Simulation summary

At the HSE06+D3 level, TiZnSb2 (space group #122) shows a volume of 28.3 Å³ per atom. At the DFT-r2SCAN level, a (01-13)-oriented surface of ScTa3N4 (space group #164) shows a work function of 3.48 eV. According to DFT-r2SCAN, Cu3As (space group #139) has a volume of 12.8 Å³ per atom. Experiment gives Cu3As (P-3c1) a volume of 13.48 Å³/atom (diffraction). According to r2SCAN+rVV10, KInSb (space group P-3m1) has a magnetic moment of 0.00 μB per atom. At the r2SCAN+rVV10 level, Ti2WO7 (space group #11) shows a bulk modulus of 113 GPa. According to DFT-r2SCAN, HfTaN2 (space group #123) has a volume of 11.1 Å³ per atom. According to r2SCAN+rVV10, Cu16Cd8Sn7MoTe24Se7F (space group Cm) has a density of 5.95 g/cm³, an energy above competing phases of 84 meV/atom and a cohesive energy of 3.20 eV/atom. According to DFT-r2SCAN, a (01-14)-oriented surface of Ti4ON (space group #164) has a surface energy of 2.21 J/m².